In the lab, GeSe (Pnma) shows a smallest direct gap of 1.52 eV (nanostructure, 4 layers, diffuse reflectance). HSE06@PBE gives a 2D sheet of orthorhombic germanium(II) selenide (N = 2 layers) a calculated lowest direct bandgap of 1.487 eV.
HSE06@PBE predicts that a (010)-oriented surface of monoclinic lithium metahafnate (Li2HfO3) (C2/c, no. 15) (4.5-Å-thick slab) has a calculated lowest direct bandgap of 3.603 eV.
HSE03 predicts that a (010)-oriented surface of thenardite (disodium sulfate) (4.9-Å-thick slab) has a calculated lowest direct bandgap of 5.864 eV.
In the lab, bulk PbCl2 (orthorhombic, Pnma) shows a band gap of 4.88 eV (298 K). HSE predicts that a (110)-oriented surface of cubic plumbous chloride (PbCl2) (Fm-3m, no. 225) (7.3-Å-thick slab) has a calculated lowest direct bandgap of 4.237 eV.
As measured, bulk TiS3 (P21/m) has a band gap of 1.07 eV (optical absorption). HSEsol gives a sheet of TiS3 (P21/m) (2 layers) a calculated lowest direct bandgap of 1.081 eV.
Experiment gives bulk SnO (P4/nmm) a smallest direct gap of 2.27 eV. GGA-PBEsol predicts that a 2D sheet of α-tin(II) oxide (N = 3 layers) has a calculated lowest direct bandgap of 1.836 eV.
As measured, bulk Sb2S3 (Pnma) has a smallest direct gap of 1.72 eV (single crystal, optical absorption). HSE06@PBE predicts that a 2D sheet of rhombohedral diantimony trisulfide (Sb2S3) (R-3m, no. 166) (1-layer slab) has a calculated lowest direct bandgap of 1.397 eV.
PBE0@PBE predicts that the trigonal gallium aluminum arsenide GaAl2As3 (11-20) surface (P3m1, no. 156) (10.1-Å-thick slab) has a calculated lowest direct bandgap of 2.435 eV.